1. AgInHfS4 (Imma), In-site Pb, 1 in 4: rev-vdW-DF2 calculated largest gap near EF 0.948 eV, calculated E_LUMO − E_HOMO 0.000 eV
2. RbInAs (C2/m), Ge substituting for In, 1 in 12: DFT (r2SCAN) calculated largest gap near EF 0.274 eV, calculated E_LUMO − E_HOMO 0.000 eV
3. Na4AgCl5 (C2/m): TASK calculated largest gap near EF 4.985 eV, calculated E_LUMO − E_HOMO 4.985 eV
4. LaLuO3 (Pnma), O-site S (4-fold site), 1 in 24: r2SCAN+D3(BJ)-ATM calculated largest gap near EF 4.444 eV, calculated E_LUMO − E_HOMO 4.444 eV; vs experiment: undoped LaLuO3 (perovskite, Pnma): optical gap = 5.6 eV
5. rock-salt ZnO, Zn-site Sn, 1 in 27: HISS calculated largest gap near EF 2.429 eV, calculated E_LUMO − E_HOMO 1.504 eV; vs experiment: undoped ZnO (phase not stated): band gap = 3.37 eV (direct, bulk, approximate)
6. Cd3HgSe4 (Pm), neutral Hg vacancy, 32-atom cell: DD-RSH-CAM (remark: doubtful) calculated largest gap near EF 1.022 eV, net magnetic moment of the simulation cell (spin only) 2 Bohr magnetons, maximum atom-resolved spin moment 0.253 Bohr magnetons
7. monoclinic WO3 (P2_1/c), W-site Sc (site 1 of 2), 1 in 8: vdW-DF2 calculated largest gap near EF 1.220 eV, calculated E_LUMO − E_HOMO 0.000 eV; vs experiment: undoped WO3 (P21/c): band gap = 2.75 eV
8. Rh2O3(II)-type Al2O3, O-site As (site 1 of 2), 1 in 24: Hartree-Fock (remark: doubtful) calculated largest gap near EF 9.427 eV; vs experiment: undoped Al2O3 (R-3c): band gap = 9.0 eV
9. α-PbO2-type GeO2, Ge-site Ta, 12.5% Ta: optB86b-vdW calculated largest gap near EF 2.183 eV, calculated E_LUMO − E_HOMO 0.000 eV; vs experiment: undoped GeO2 (rutile, P42/mnm): band gap = 4.68 eV
10. stannite-type Cu2HgSiTe4: MS1 calculated largest gap near EF 0.211 eV, calculated E_LUMO − E_HOMO 0.211 eV
11. ScAuSnS2Se (Cmcm), Se-site As, 1 in 6: hybrid DFT (HSE06) calculated largest gap near EF 0.402 eV, calculated E_LUMO − E_HOMO 0.000 eV
12. Ba3MnSn2O9 (P-3m1), neutral Mn-on-Sn antisite, 30-atom cell: hybrid DFT (HSE06) calculated largest gap near EF 0.738 eV, calculated E_LUMO − E_HOMO 0.738 eV, net magnetic moment of the simulation cell (spin only) 9 Bohr magnetons, maximum atom-resolved spin moment 3.099 Bohr magnetons
13. MnI4 (P-1), Mn-site vanadium, 1 in 6: hybrid DFT (HSE06) (remark: doubtful) calculated largest gap near EF 0.274 eV, calculated E_LUMO − E_HOMO 0.274 eV
14. kesterite Cu2ZnSnSe4 (I-4), Sn-site Mg, 1 in 5: hybrid DFT (HSE06) calculated largest gap near EF 0.895 eV, calculated E_LUMO − E_HOMO 0.000 eV; vs experiment: undoped Cu2ZnSnSe4 (tetragonal, I-4): band gap = 1.0 eV
15. AgNCO (Cmcm), Ag-site Na, 12.5% Na: HSE06+D3(BJ) calculated largest gap near EF 3.716 eV, calculated E_LUMO − E_HOMO 3.716 eV; vs experiment: undoped AgNCO (Cmcm): optical gap = 4.0 eV (optical)
16. HfO2 (P42/nmc), W substituting for Hf, 25% W: DFT (PBEsol) (remark: doubtful) calculated largest gap near EF 2.425 eV; vs experiment: undoped HfO2 (phase not stated): band gap = 5.8 eV